Calculated properties

compound	space group	case	experiment	method	remark	result
C₃H₆N₈	P1̄	-1% (001) biaxial strain	-	r2SCAN+D3(BJ)	-	a-axis lattice constant 6.071 angstrom; b 6.922 angstrom; c-axis lattice parameter 7.909 angstrom; calculated density 1.834 g/cm³; nearest-neighbor distance averaged over all atoms 1.165 angstrom; shortest center-to-vertex distance in the C coordination polyhedron 1.306 angstrom
C₁₀H₁₂O₈	P1̄	under an applied pressure of 6 GPa	-	r2SCAN+D3(BJ)	-	a-axis lattice constant 4.565 angstrom; b 6.520 angstrom; c-axis lattice parameter 8.091 angstrom; calculated density 1.891 g/cm³; nearest-neighbor distance averaged over all atoms 1.162 angstrom; shortest center-to-vertex distance in the C coordination polyhedron 1.078 angstrom
UPt	Cmcm	+2.4% (001) biaxial strain	UPt (Cmcm): a = 3.703, b = 10.792, c = 4.391 Å (diffraction, on the paper's own axes)	DFT (PBEsol)	doubtful: a label or description may not fit the structure that was computed	a-axis lattice constant 4.535 angstrom; b 9.406 angstrom; c-axis lattice parameter 3.833 angstrom; calculated density 17.59 g/cm³; nearest-neighbor distance averaged over all atoms 2.667 angstrom; shortest center-to-vertex distance in the U coordination polyhedron 2.667 angstrom
C₄H₉N₇	P2₁/m	under an applied pressure of 8 GPa	C4H9N7 (P21/m): a = 7.004, b = 7.018, c = 7.719 Å (single crystal, 273.15 K, single-crystal X-ray diffraction, on the paper's own axes)	r2SCAN+D3(BJ)	-	a-axis lattice constant 6.562 angstrom; b 5.698 angstrom; c-axis lattice parameter 7.322 angstrom; calculated density 1.883 g/cm³; nearest-neighbor distance averaged over all atoms 1.127 angstrom; shortest center-to-vertex distance in the H coordination polyhedron 1.017 angstrom